Computed values

compound	space group	case	experiment	method	remark	result
Cs2SCl2Br4	I4/mmm	-	-	PBEsol	-	shear modulus (Hill average) 6.71 GPa; Young's modulus (Hill average) 16.92 GPa; elastic constant C11 21.79 GPa; elastic constant C12 5.33 GPa; elastic constant C13 8.04 GPa
CdCl6Sn	R-3, rhombohedral	-	-	PET-OMat-S (machine-learned potential)	-	shear modulus (Hill average) 11.39 GPa; Young's modulus (Hill average) 28.46 GPa; elastic constant C11 28.57 GPa; elastic constant C12 7.55 GPa; elastic constant C13 15.28 GPa; elastic constant C33 46.70 GPa
AlCo2Cu5	R-3m, rhombohedral	-	-	EAM (force field)	-	shear modulus (Hill average) 36.20 GPa; Young's modulus (Hill average) 96.86 GPa; elastic constant C11 166.8 GPa; elastic constant C12 73.69 GPa; elastic constant C13 53.09 GPa; elastic constant C33 204.3 GPa
orthorhombic perovskite magnesium titanium trioxide	Pnma, orthorhombic	-	MgTiO3 (R-3): Debye temperature = 687 K (from elastic constants, from the density and sound velocities measured by Liebermann); MgTiO3 (ilmenite structure, R-3): longitudinal speed of sound = 8.38 km/s (polycrystal), transverse speed of sound = 4.49 km/s (polycrystal)	MACE-MPA-0+D3(BJ) (machine-learned potential)	-	shear modulus (Hill average) 109.9 GPa; Young's modulus (Hill average) 277.2 GPa; Poisson's ratio (Hill average) 0.261; longitudinal speed of sound in a polycrystal 9.192 km/s; transverse speed of sound in a polycrystal 5.224 km/s; elastic Debye temperature 804.9 K
Ce3FeIn	Pm-3m, cubic	-	-	PET-OMat-S (machine-learned potential)	-	shear modulus (Hill average) 18.96 GPa; Young's modulus (Hill average) 51.19 GPa; elastic constant C11 74.39 GPa; elastic constant C12 47.99 GPa; elastic constant C44 24.17 GPa; Poisson's ratio (Hill average) 0.350
Au3Mo	Pmmn, orthorhombic	-	-	EAM (force field)	-	shear modulus (Hill average) 28.73 GPa; Young's modulus (Hill average) 81.16 GPa; Poisson's ratio (Hill average) 0.412; longitudinal speed of sound in a polycrystal 3.421 km/s; transverse speed of sound in a polycrystal 1.320 km/s; elastic Debye temperature 172.3 K
Sr2CoNbO6	Fm-3m	-	-	PET-OMat-S (machine-learned potential)	-	shear modulus (Hill average) 90.76 GPa; Young's modulus (Hill average) 227.7 GPa; elastic constant C11 273.7 GPa; elastic constant C12 94.98 GPa; elastic constant C44 91.71 GPa; Poisson's ratio (Hill average) 0.254
CoMnV6	Amm2, orthorhombic	-	-	MACE-MPA-0 (machine-learned potential)	-	shear modulus (Hill average) 60.26 GPa; Young's modulus (Hill average) 164.7 GPa; highest zone-centre vibration of the computed cell 278.4 cm⁻¹; energy relative to the P4/mmm order 4.335 meV/atom; Poisson's ratio (Hill average) 0.367; longitudinal speed of sound in a polycrystal 6.452 km/s
Cd3MgO6Zn2	Cm, monoclinic	-	-	MACE-MPA-0 (machine-learned potential)	-	shear modulus (Hill average) 27.65 GPa; Young's modulus (Hill average) 76.03 GPa; Poisson's ratio (Hill average) 0.375; longitudinal speed of sound in a polycrystal 4.951 km/s; transverse speed of sound in a polycrystal 2.217 km/s; elastic Debye temperature 305.6 K
AlAs3GaIn	P3m1, trigonal	-	-	PBEsol	-	shear modulus (Hill average) 34.37 GPa; Young's modulus (Hill average) 87.52 GPa; elastic constant C11 115.8 GPa; elastic constant C12 41.52 GPa; elastic constant C13 34.26 GPa; elastic constant C33 127.3 GPa
Au6SbTa	P4/mmm, tetragonal	in the unit cell of TaPd6Sb	-	MACE-MPA-0 (machine-learned potential)	-	shear modulus (Hill average) 34.82 GPa; Young's modulus (Hill average) 100.5 GPa; elastic constant C11 323.9 GPa; elastic constant C12 285.0 GPa; elastic constant C13 274.5 GPa; elastic constant C33 305.1 GPa
GeRu4Si	Pmn21, orthorhombic	-	-	SevenNet-0 (machine-learned potential)	-	shear modulus (Hill average) 40.63 GPa; Young's modulus (Hill average) 115.2 GPa; Poisson's ratio (Hill average) 0.418; longitudinal speed of sound in a polycrystal 5.319 km/s; transverse speed of sound in a polycrystal 2.000 km/s; elastic Debye temperature 282.0 K
B12Ta	Fm-3m, cubic	-	-	PET-OMat-S (machine-learned potential)	-	shear modulus (Hill average) 183.3 GPa; Young's modulus (Hill average) 440.1 GPa; elastic constant C11 399.8 GPa; elastic constant C12 167.5 GPa; elastic constant C44 248.9 GPa; Poisson's ratio (Hill average) 0.201
Ni8Zr	I4/mmm, tetragonal	-	-	PET-OMat-S (machine-learned potential)	-	shear modulus (Hill average) 73.81 GPa; Young's modulus (Hill average) 195.3 GPa; elastic constant C11 305.3 GPa; elastic constant C12 96.51 GPa; elastic constant C13 152.2 GPa; elastic constant C33 246.1 GPa
Li2SnZn	F-43m, cubic	-	-	r²SCAN	-	shear modulus (Hill average) 32.39 GPa; Young's modulus (Hill average) 79.14 GPa; elastic constant C11 69.38 GPa; elastic constant C12 36.40 GPa; elastic constant C44 50.78 GPa; Poisson's ratio (Hill average) 0.222
Ir8Ni3	C2/m, monoclinic	-	-	PET-OMat-S (machine-learned potential)	-	shear modulus (Hill average) 147.0 GPa; Young's modulus (Hill average) 379.0 GPa; Poisson's ratio (Hill average) 0.289; longitudinal speed of sound in a polycrystal 5.104 km/s; transverse speed of sound in a polycrystal 2.779 km/s; elastic Debye temperature 386.7 K
Ag2MgPd5	I4/mmm, tetragonal	-	-	PET-MAD-S 1.6 (machine-learned potential)	-	shear modulus (Hill average) 36.84 GPa; Young's modulus (Hill average) 100.4 GPa; elastic constant C11 149.8 GPa; elastic constant C12 94.48 GPa; elastic constant C13 117.6 GPa; elastic constant C33 145.0 GPa
Pd5Pt	P-62m, hexagonal	-	-	MACE-MPA-0 (machine-learned potential)	-	shear modulus (Hill average) 47.32 GPa; Young's modulus (Hill average) 129.1 GPa; elastic constant C11 224.8 GPa; elastic constant C12 142.1 GPa; elastic constant C13 103.6 GPa; elastic constant C33 272.5 GPa
Ni3Ag2Cu2	C2/m	on the lattice of Pd3Ag2Cu2	-	EAM (force field)	-	shear modulus (Hill average) 15.56 GPa; Young's modulus (Hill average) 44.03 GPa; Poisson's ratio (Hill average) 0.415; longitudinal speed of sound in a polycrystal 3.574 km/s; transverse speed of sound in a polycrystal 1.361 km/s; elastic Debye temperature 187.8 K
BrCl3Cs2Yb	Cmmm, orthorhombic	-	-	MACE-MPA-0 (machine-learned potential)	-	shear modulus (Hill average) 9.59 GPa; Young's modulus (Hill average) 23.89 GPa; highest zone-centre vibration of the computed cell 248.0 cm⁻¹; energy relative to the Immm order -26.30 meV/atom; Poisson's ratio (Hill average) 0.246; longitudinal speed of sound in a polycrystal 2.703 km/s
GeN4Sc2Zn	I-42m, tetragonal	in the unit cell of ZnIn2GeN4	-	MACE-MPA-0+D3(BJ) (machine-learned potential)	-	shear modulus (Hill average) 42.16 GPa; Young's modulus (Hill average) 112.0 GPa; elastic constant C11 157.7 GPa; elastic constant C12 106.1 GPa; elastic constant C13 79.84 GPa; elastic constant C33 138.7 GPa
AgAuIn4	Ama2, orthorhombic	-	-	MACE-MPA-0 (machine-learned potential)	-	shear modulus (Hill average) 7.21 GPa; Young's modulus (Hill average) 20.45 GPa; highest zone-centre vibration of the computed cell 141.7 cm⁻¹; Poisson's ratio (Hill average) 0.419; longitudinal speed of sound in a polycrystal 2.426 km/s; transverse speed of sound in a polycrystal 0.907 km/s
Hf2OsP2Pd	P-4m2, tetragonal	-	-	r²SCAN	-	shear modulus (Hill average) 53.66 GPa; Young's modulus (Hill average) 145.8 GPa; elastic constant C11 263.0 GPa; elastic constant C12 114.4 GPa; elastic constant C13 145.3 GPa
IrPdPt2Si4	Pm, monoclinic	-	-	PET-OMAD-S (machine-learned potential)	-	shear modulus (Hill average) 75.36 GPa; Young's modulus (Hill average) 199.7 GPa; Poisson's ratio (Hill average) 0.325; longitudinal speed of sound in a polycrystal 5.045 km/s; transverse speed of sound in a polycrystal 2.570 km/s; elastic Debye temperature 351.0 K
WC-type molybdenum monocarbide	-	-	-	PET-OMat-S (machine-learned potential)	-	shear modulus (Hill average) 228.4 GPa; Young's modulus (Hill average) 562.0 GPa; elastic constant C11 617.1 GPa; elastic constant C12 190.7 GPa; elastic constant C13 171.2 GPa; elastic constant C33 849.7 GPa
As2Te3 (diarsenic tritelluride)	C2/m, monoclinic	-	-	LDA	doubtful: a label or description may not fit the structure that was computed	shear modulus (Hill average) 22.77 GPa; Young's modulus (Hill average) 58.39 GPa
CdPbSe4Sn2	Cmmm, orthorhombic	-	-	r²SCAN	-	shear modulus (Hill average) 25.69 GPa; Young's modulus (Hill average) 66.90 GPa; Poisson's ratio (Hill average) 0.302; longitudinal speed of sound in a polycrystal 3.650 km/s; transverse speed of sound in a polycrystal 1.945 km/s; elastic Debye temperature 216.5 K
GaAlPSb	Pmc21	-	-	SG4	-	shear modulus (Hill average) 35.24 GPa; Young's modulus (Hill average) 90.01 GPa; Poisson's ratio (Hill average) 0.277; Vickers hardness (empirical estimate) 5.321 GPa; longitudinal speed of sound in a polycrystal 5.155 km/s
SrNiSeO6	P312	on the lattice of SrNiTeO6	-	r²SCAN	-	shear modulus (Hill average) 53.05 GPa; Young's modulus (Hill average) 131.4 GPa; elastic constant C11 208.2 GPa; elastic constant C12 57.81 GPa; elastic constant C13 35.60 GPa
Ti2W5	Fmmm, orthorhombic	-	-	EAM (force field)	-	shear modulus (Hill average) 106.8 GPa; Young's modulus (Hill average) 276.2 GPa; Poisson's ratio (Hill average) 0.293; longitudinal speed of sound in a polycrystal 4.979 km/s; transverse speed of sound in a polycrystal 2.693 km/s; elastic Debye temperature 352.6 K
CSe2	P42/mnm	-	-	optB88-vdW	-	shear modulus (Hill average) 1.95 GPa; Young's modulus (Hill average) 5.33 GPa; elastic constant C11 6.98 GPa; elastic constant C12 5.92 GPa; elastic constant C13 6.31 GPa
C6HfMo2Si3	P3m1, trigonal	-	-	PET-OMat-S (machine-learned potential)	-	shear modulus (Hill average) 62.65 GPa; Young's modulus (Hill average) 169.1 GPa; elastic constant C11 306.8 GPa; elastic constant C12 120.3 GPa; elastic constant C13 113.5 GPa; elastic constant C33 389.0 GPa